{"compound": "Cr1 I6 Li2", "space_group": "C2/m, #12", "method": "r2SCAN+rVV10", "density [g/cm^3]": 4.88, "ΔE vs. competing phases [meV/atom]": 128, "energy of cohesion [eV/atom]": 2.51}
{"compound": "K2SrNb2O7", "space_group": "I4/mmm", "method": "DFT-HSE06", "average volume per atom [Å³ per atom]": 14.3}
{"compound": "B1 Ca2 N2", "space_group": "I4/mmm, #139", "method": "DFT-r2SCAN", "energy change from FM to the most stable non-FM ordering [meV per magnetic atom]": 21.6}
{"compound": "Pt1 S1 Si1", "space_group": "Pbca, #61", "method": "DFT-r2SCAN", "lattice thermal conductivity along the most conductive direction at 300 K (BTE, r2SCAN) [W/m-K]": 37.35, "Λ50 at 300 K (phonon BTE, r2SCAN) [nm]": 195.5, "isotopically pure average lattice thermal conductivity at 300 K (r2SCAN, BTE) [W/m-K]": 29.98, "four-phonon scattering rate of heat-carrying phonons normalized to their total rate at 300 K (Boltzmann equation, r2SCAN functional) [%]": 4}
{"compound": "tetragonal silicon disulfide", "experiment": "volume = 21.34 Å³/atom (diffraction)", "method": "DFT-r2SCAN", "average volume per atom [Å³ per atom]": 22.4}
{"compound": "Fe1 Ga2 Te4", "space_group": "I-4, #82", "method": "r2SCAN+rVV10, averaged at 300 K", "avg. mh* [m₀]": 3.26}
{"compound": "Be1 Cl6 Cs2 Mn1", "space_group": "Fm-3m, #225", "method": "r2SCAN+rVV10", "average volume per atom [Å³ per atom]": 23.7}
{"compound": "Br1 I1 O2 Sb2", "space_group": "Cm, #8", "method": "r2SCAN+rVV10", "density [g/cm^3]": 5.62, "ΔE vs. competing phases [meV/atom]": 32, "energy of cohesion [eV/atom]": 3.40}